PET-MAD-S 1.6+D3(BJ) (machine-learned potential) predicts that Cl1 F2 K1 (space group C2/m) (remark: doubtful: it relaxed to a cell whose proportions differ from the given one's by over 8%; without LO-TO splitting) has a highest optical phonon frequency at Γ of 464 1/cm.

r²SCAN predicts that Cd2 Mg1 S6 Zn3 (space group P1) (remark: without LO-TO splitting) has a highest optical phonon frequency at Γ of 366 1/cm.

GFN1-xTB (tight binding) gives Pb4SSe2Te (space group R3m) (+3% biaxial strain in the (11-20) plane, other dimensions held) (remark: without LO-TO splitting) a highest optical phonon frequency at Γ of 257 1/cm.

r²SCAN gives Ga1 O8 V3 (space group Cm) (remark: without LO-TO splitting) a highest optical phonon frequency at Γ of 942 1/cm.

PBEsol predicts that ordered Cd$_{0.75}$Zn$_{0.25}$Se (space group Amm2) (+1.2% shear strain between [010] and [100]) (remark: without LO-TO splitting) has a highest optical phonon frequency at Γ of 195 1/cm.

HISS gives KAg2 (space group Imma) (remark: without LO-TO splitting) a highest optical phonon frequency at Γ of 131 1/cm.

In the lab, unstrained HfSiO4 (I41/amd) shows a highest zone-centre phonon of 1022 cm⁻¹ (powder, Raman spectroscopy). r²SCAN predicts that scheelite-type HfSiO4 (space group I41/a) (+2.4% biaxial strain in the (110) plane) (remark: without LO-TO splitting) has a highest optical phonon frequency at Γ of 887 1/cm.

SevenNet-l3i5 (machine-learned potential) predicts that Ca1 Cu1 La1 (space group Cmcm) (remark: without LO-TO splitting) has a highest optical phonon frequency at Γ of 155 1/cm.